DFT results

tetragonal In2AlNAs2 (No. 119); DFT-PBEsol; shear modulus (Hill average) 33.67 GPa; Young's modulus (Hill average) 88.46 GPa; elastic constant C11 134.2 GPa; elastic constant C12 43.01 GPa; elastic constant C13 63.61 GPa; elastic constant C33 103.4 GPa
PtCuAl (P3m1); SevenNet-0 (machine-learned potential); shear modulus (Hill average) 30.02 GPa; Young's modulus (Hill average) 84.52 GPa; elastic constant C11 197.2 GPa; elastic constant C12 147.1 GPa; elastic constant C13 109.7 GPa; elastic constant C33 246.6 GPa
TaNbC2 (P-6m2); MACE-MPA-0 (machine-learned potential); shear modulus (Hill average) 82.27 GPa; Young's modulus (Hill average) 226.4 GPa; elastic constant C11 447.5 GPa; elastic constant C12 221.9 GPa; elastic constant C13 202.0 GPa; elastic constant C33 604.0 GPa
tetragonal ordered Cs0.5Rb0.5I (No. 123); PET-OMAD-S (machine-learned potential); shear modulus (Hill average) 4.39 GPa; Young's modulus (Hill average) 11.51 GPa; highest zone-centre vibration of the computed cell 71.83 cm⁻¹; energy of mixing from RbI and CsI in the Fm-3m structure 7.018 meV/atom; Poisson's ratio (Hill average) 0.311; longitudinal speed of sound in a polycrystal 2.066 km/s
cubic RbKMg2F6 (No. 225); PET-OMAD-S (machine-learned potential); shear modulus (Hill average) 45.28 GPa; Young's modulus (Hill average) 112.5 GPa; highest zone-centre vibration of the computed cell 475.4 cm⁻¹; energy of mixing from KMgF3 and RbMgF3 in the Pm-3m structure 1.896 meV/atom; Poisson's ratio (Hill average) 0.242; longitudinal speed of sound in a polycrystal 6.042 km/s
α-GeTe, biaxial ε_∥ = -3%, (0001) plane; DFT-PBEsol; shear modulus (Hill average) 33.72 GPa; Young's modulus (Hill average) 81.05 GPa; elastic constant C11 102.8 GPa; elastic constant C12 14.25 GPa; elastic constant C13 31.54 GPa; elastic constant C33 55.91 GPa [measured: unstrained GeTe (R3m): shear modulus 23.4 GPa (ultrasonic pulse-echo time of flight), Young's modulus 50.9 GPa (resonant ultrasound spectroscopy at room temperature)]
Mo, pressurized to 7.5 GPa; PET-OMAD-S (machine-learned potential); shear modulus (Hill average) 100.1 GPa; Young's modulus (Hill average) 269.2 GPa; elastic constant C11 464.0 GPa; elastic constant C12 200.4 GPa; elastic constant C44 83.22 GPa; Poisson's ratio (Hill average) 0.344 [measured: Mo (Im-3m) at ambient pressure: Poisson's ratio 0.293 (fiber); Mo (bcc, Im-3m) at ambient pressure: shear modulus 120 GPa, Young's modulus 329 GPa, C11 465 GPa (single crystal), C12 176 GPa (single crystal, 298 K), C44 110 GPa (single crystal, 298 K)]
trigonal MgGeN2 (No. 156); DFT-PBEsol; shear modulus (Hill average) 71.62 GPa; Young's modulus (Hill average) 183.2 GPa; elastic constant C11 251.3 GPa; elastic constant C12 96.91 GPa; elastic constant C13 67.07 GPa
B3 ZnO; DFT-PBEsol; shear modulus (Hill average) 38.82 GPa; Young's modulus (Hill average) 107.0 GPa; elastic constant C11 171.9 GPa; elastic constant C12 134.4 GPa; elastic constant C44 62.93 GPa [measured: ZnO (P63mc): Young's modulus 116 GPa (ceramic, 298 K, 1.8% porosity); ZnO (zincite, P63mc): shear modulus 46.8 GPa (298 K, isotropic average)]
4H-C; DFT-PBEsol; shear modulus (Hill average) 530.1 GPa; Young's modulus (Hill average) 1143 GPa; elastic constant C11 1197 GPa; elastic constant C12 109.5 GPa; elastic constant C13 42.80 GPa [measured: C (Fd-3m): shear modulus 534 GPa; C (diamond, Fd-3m): Young's modulus 1000 GPa (298 K)]
cubic ordered Na1.75Li0.25Se (No. 215); DFT-PBEsol; shear modulus (Hill average) 14.89 GPa; Young's modulus (Hill average) 37.63 GPa; highest zone-centre vibration of the computed cell 264.6 cm⁻¹; energy of mixing from Li2Se and Na2Se in the Fm-3m structure 18.37 meV/atom; Poisson's ratio (Hill average) 0.264; longitudinal speed of sound in a polycrystal 4.157 km/s
trigonal BaMg2Bi2 (No. 164); AM05; shear modulus (Hill average) 22.44 GPa; Young's modulus (Hill average) 55.62 GPa; elastic constant C11 66.21 GPa; elastic constant C12 20.86 GPa; elastic constant C13 21.14 GPa
cubic CaB6 (No. 221); DFT-PBEsol; shear modulus (Hill average) 84.25 GPa; Young's modulus (Hill average) 213.5 GPa; elastic constant C11 439.5 GPa; elastic constant C12 9.29 GPa; elastic constant C44 39.55 GPa; Poisson's ratio (Hill average) 0.267 [measured: Young's modulus 452 GPa (CaB6 type)]
CsCl-type CaHg; PET-OMAD-S (machine-learned potential); shear modulus (Hill average) 22.11 GPa; Young's modulus (Hill average) 55.79 GPa; elastic constant C11 60.46 GPa; elastic constant C12 28.28 GPa; elastic constant C44 27.36 GPa; Poisson's ratio (Hill average) 0.262
Sc2GaN3 (P-3m1); DFT-PBEsol; shear modulus (Hill average) 118.2 GPa; Young's modulus (Hill average) 300.0 GPa; elastic constant C11 424.0 GPa; elastic constant C12 132.5 GPa; elastic constant C13 102.1 GPa
LiF, pressurized to 5 GPa; DFT-PBE; shear modulus (Hill average) 57.92 GPa; Young's modulus (Hill average) 142.4 GPa; elastic constant C11 151.6 GPa; elastic constant C12 55.51 GPa; elastic constant C44 65.62 GPa [measured: LiF (Fm-3m) at ambient pressure: shear modulus 45 GPa, C12 42 GPa (single crystal, 300 K); LiF (NaCl type, Fm-3m) at ambient pressure: C11 113.97 GPa (single crystal, 298 K, adiabatic), C44 63.64 GPa (single crystal, 298 K); LiF (cubic, Fm-3m) at ambient pressure: Young's modulus 116 GPa (polycrystal, 293 K, isotropic average from single-crystal data)]
MoTaC2 (P-3m1); PET-OMat-S (machine-learned potential); shear modulus (Hill average) 169.7 GPa; Young's modulus (Hill average) 427.2 GPa; elastic constant C11 469.8 GPa; elastic constant C12 119.7 GPa; elastic constant C13 241.2 GPa; elastic constant C33 582.6 GPa
cubic ordered Cs0.75Na0.25F (No. 221); DFT-PBEsol; shear modulus (Hill average) 12.14 GPa; Young's modulus (Hill average) 31.78 GPa; highest zone-centre vibration of the computed cell 181.0 cm⁻¹; Poisson's ratio (Hill average) 0.308; longitudinal speed of sound in a polycrystal 3.210 km/s; transverse speed of sound in a polycrystal 1.690 km/s
rock-salt MgS (Fm-3m); DFT-PBEsol; shear modulus (Hill average) 55.23 GPa; Young's modulus (Hill average) 134.4 GPa; elastic constant C11 154.6 GPa; elastic constant C12 41.56 GPa; elastic constant C44 54.40 GPa
calcite LuBO3; DFT-PBEsol; shear modulus (Hill average) 66.08 GPa; Young's modulus (Hill average) 173.7 GPa; elastic constant C11 295.3 GPa; elastic constant C12 127.3 GPa; elastic constant C13 111.2 GPa
trigonal GaAl2N3 (No. 164); DFT-PBEsol; shear modulus (Hill average) 193.2 GPa; Young's modulus (Hill average) 462.1 GPa; elastic constant C11 566.5 GPa; elastic constant C12 121.0 GPa; elastic constant C13 72.33 GPa
trigonal CaMg2N2 (No. 164), biaxial ε_∥ = -2.4%, (0001) plane; DFT-PBEsol; shear modulus (Hill average) 81.37 GPa; Young's modulus (Hill average) 199.9 GPa; elastic constant C11 251.6 GPa; elastic constant C12 90.56 GPa; elastic constant C13 66.06 GPa
NaCl; DFT-PBEsol; shear modulus (Hill average) 15.57 GPa; Young's modulus (Hill average) 39.07 GPa; elastic constant C11 56.67 GPa; elastic constant C12 11.50 GPa; elastic constant C44 12.09 GPa; highest zone-centre vibration of the computed cell 188.9 cm⁻¹ [measured: shear modulus 14.7 GPa (polycrystal, 98% dense), Young's modulus 40.1 GPa, C11 48.7 GPa (single crystal, 300 K), C12 12.4 GPa (cubic, single crystal), C44 12.8 GPa (B1 rocksalt, 300 K, earlier experiment)]
tetragonal ordered Mo0.5W0.5Al3 (No. 123); EAM (force field) (remark: doubtful: it relaxed to a cell whose proportions differ from the given one's by over 8%); shear modulus (Hill average) 25.46 GPa; Young's modulus (Hill average) 69.12 GPa; elastic constant C11 106.4 GPa; elastic constant C12 73.74 GPa; elastic constant C13 67.97 GPa; elastic constant C33 96.35 GPa